DFT results

- rhombohedral Li₄CoAuIn₂ [R3m]: GGA-PBEsol total magnetic moment per atom 0.06 Bohr magnetons per atom
- Mg4Cu3O7 [R-3m]: r²SCAN calculated VBM–CBM gap 0.00 eV
- calcite-type NaNO₃, (0001) in-plane biaxial strain of +0.75%: HSE06@PBE calculated VBM–CBM gap 5.20 eV
- monoclinic Li₅SbO₅ [C2/m], uniaxial [001] strain of -3%: GGA-PBE cell volume per atom 10.1 A^3/atom [measured: unstrained Li5SbO5 (C2/m): volume = 9.64 Å³/atom (diffraction)]
- trigonal VSiC₂ [P3m1]: GGA-PBEsol cell volume per atom 10.8 A^3/atom
- HfTiTa2O8 [C222]: LDA (remark: doubtful) DOS near E_F (about ±0.4 eV) 0.461 states/eV per atom, spin polarisation near the Fermi level 54.25 %
- monoclinic TiVCo₂Si₂ [P2₁/m], (001) in-plane biaxial strain of +2%: MACE-MPA-0 (machine-learned potential) cell volume per atom 12.9 A^3/atom
- orthorhombic tridymite (SiO₂) [C222₁], (001) in-plane biaxial strain of -2%: HSE06 calculated minimum direct band gap 7.410 eV [measured: unstrained SiO2 (P42/mnm): optical gap = 8.75 eV (single crystal, 290 K, optical absorption threshold)]